Compound & Symmetry & Case & Method & Calculated band gap [eV] & measured \\
\hline
HNdS & P4/nmm & - & revM06 & 1.77 & - \\
foordite (tin niobate) & - & under biaxial strain of +4.5% in the (001) plane, other dimensions fixed & GGA-PBEsol & 1.98 & unstrained SnNb2O6 (C2/c): optical gap = 2.33 eV (roughly, with about 2.45 eV in most powders from a flux, at an unstated temperature, by diffuse reflectance) \\
C₄H₉N & P2₁/c & - & HSE06+D3 & 5.58 & - \\
CdZn5S6 & R3 & +1.5% uniaxial strain along [11-20] & HSE & 3.04 & - \\